DFT results

1. FeSiB (Cmcm), (131) surface: r2SCAN meta-GGA γ_surf 0.95 J m⁻²
2. BaBi2O4 (C2/m, #12): HSEsol theoretical energy band gap 3.79 eV
3. AuScS2 (R-3m, #166), start: r²SCAN: GW (G0W0 from r2SCAN) theoretical energy band gap 2.57 eV
4. AgZnGaTe3 (Cm, #8): HSE06 with spin-orbit coupling theoretical energy band gap 0.82 eV
5. HfCo3Al2 (P-3m1, #164): r2SCAN meta-GGA rms group velocity of electrons at the Fermi energy 4.20 10⁵ m/s, unscreened plasma frequency along a 3.16 eV, unscreened plasma frequency along b 3.16 eV, c-axis plasma frequency 2.85 eV
6. HfZrTaW3 (R3m, #160): r2SCAN meta-GGA ρ_calc 14.85 g/cm3, ΔE vs. competing phases -4 meV/atom, E_coh per atom 7.45 eV per atom, DOS(EF) 0.45 per eV per atom
7. Ni3V2O8 (Cmce, #64): r2SCAN meta-GGA (remark: the magnetic order is undecided) maximum local magnetic moment 1.61 μ_B, μ0M 0.17 T, ferromagnetic stabilization energy relative to the lowest competing magnetic order -2 meV per magnetic atom; vs expt.: ordered moment = 2.4 μB (single crystal, for Ni, 0.1 K, single-crystal neutron diffraction)
8. La2ZrO5 (Pnma, #62): HSE06 hybrid DFT volume 16.4 Å^3/atom
9. 10H-SiC (P3m1, #156): r2SCAN meta-GGA phonon thermal conductivity κph in the direction where it is highest, from the Boltzmann equation with r2SCAN at 300 K 386.00 W/m·K
10. Na2Tl3Bi (C2/m, #12): r2SCAN+rVV10 compression modulus 30 GPa
11. Mo2Te3Se (P3m1): AMSET (on HSE06's bands) μn (photodiode) 250.8 cm²/Vs, μp in the photodiode 126.3 cm²/Vs
12. K2MnCr2S6 (C2/m, #12): r2SCAN meta-GGA compression modulus 49 GPa
13. BaZr4Te8 (P-3m1, #164), spin-orbit: if heavy: the Boltzmann equation for a metal (on r2SCAN's electron-phonon coupling, with PBEsol's spin-orbit correction) phonon-limited electrical resistivity at 300 K (r2SCAN, including any spin-orbit correction) 128.80 μΩ-cm, e-ph-limited resistivity at 300 K, minimised over current direction 86.45 μΩ-cm, ratio of the resistivity along the least conductive direction to that along the most conductive 73.53, r2SCAN electron mean free path at 300 K, including any spin-orbit correction 3.3 nm, Drude momentum relaxation time of electrons at 300 K in r2SCAN, with any spin-orbit coupling correction included 6.2 fs, r2SCAN resistivity of a square wire of width 8 nm at 300 K, including any spin-orbit correction 106.6 μΩ-cm
14. Cu3VO6 (Cmc21, #36): r2SCAN+U, from the elastic constants polycrystalline longitudinal sound velocity 4.79 km s⁻¹, transverse elastic wave velocity vt of the polycrystalline material 2.69 km s⁻¹, elastic Debye temperature 366 K
15. Ta3W4 (I4/mmm, #139): r2SCAN meta-GGA net magnetization 0.00 μB per atom
16. CuHg2BSe4 (I-42m, #121): r2SCAN+rVV10 compression modulus 69 GPa
17. (103)-oriented DyFe5B2 surface (Immm, #71): r2SCAN meta-GGA γ_surf 2.30 J m⁻²
18. TaV2C (P-3m1, #164): r2SCAN meta-GGA heat of formation -0.30 eV per atom
19. Sr3Au4Sn4 (Immm, #71): r2SCAN meta-GGA ρ_calc 8.95 g/cm3, ΔE vs. competing phases 76 meV/atom, E_coh per atom 3.55 eV per atom, DOS(EF) 0.43 per eV per atom
20. Ti4CuO2 (C2/m, #12): r2SCAN meta-GGA heat of formation -1.52 eV per atom
21. (0001)-oriented Y6TeO12 surface (R-3, #148): r2SCAN meta-GGA ionization energy 6.27 eV
22. InGeO3 (P-31m, #162), bands: hse06, direction: fastest, kelvin: 300, field: 100, length: 50, height: 0.43: ensemble Monte Carlo (on r2SCAN's valleys corrected by HSE06, with an input set by hand) (remark: with an input chosen by hand) electron peak velocity v_peak 2.08 10⁷ cm/s, field strength at which the electron drift velocity rises to 90% of its maximum 130 kV/cm, field Ep at the maximum of the electron velocity-field characteristic 180 kV/cm, electron velocity roll-off from the peak field Ep to 2E_p 47 %, electron drift velocity under an applied field of 100 kV/cm 1.69 10⁷ cm/s, ensemble-averaged electron energy at a field strength of 100 kV/cm 0.069 eV
23. PbSnTe2 (P4/mmm, #123): r2SCAN+rVV10 with the gap of HSE06, with independent particles extinction coefficient k of the film at 248 nm 2.03, n_film(248 nm) 0.53
24. (001)-oriented Sc4Mg3Fe surface (P4/mmm, #123): r2SCAN meta-GGA γ_surf 0.87 J m⁻²